Benchmark for LuB12 (Fm-3m)

Highest zone-center phonon (calculated without LO-TO splitting): calculated: PET-OMat-S (machine-learned potential) 1047 cm⁻¹ | experiment: 1060 cm⁻¹ (single crystal, Raman scattering)
Debye temperature: calculated: r²SCAN 1071 K | experiment: 1250 K; 856 K; 830 K (diffraction, x-ray)
Lattice constant a: calculated: GGA-PBEsol 7.415 Å; r²SCAN 7.442 Å | experiment: 7.464 Å (UB12 type); 7.465 Å
Bulk modulus: calculated: r²SCAN 225 GPa | experiment: 224.9 GPa (experimental value quoted from Czopnik et al.)
Band gap: calculated: rev-vdW-DF2 0.00 eV; GGA-PBEsol 0.00 eV; GGA-PBE 0.00 eV; r²SCAN+SOC 0.00 eV; SCAN+rVV10 0.00 eV; r²SCAN+D3(BJ) 0.00 eV; HISS 0.00 eV; mBEEF 0.00 eV; DFT-LDA 0.00 eV; PBEsol+SOC 0.00 eV; HSE 0.00 eV; PBEsol+D3(BJ)-ATM 0.00 eV; r²SCAN 0.00 eV; r²SCAN-L 0.00 eV | experiment: 0 eV (a metal, no gap)
Plasma energy: calculated: r²SCAN, from the Fermi surface 5.42 eV; r²SCAN 5.42 eV | experiment: 4.9 eV (fit to optical spectra)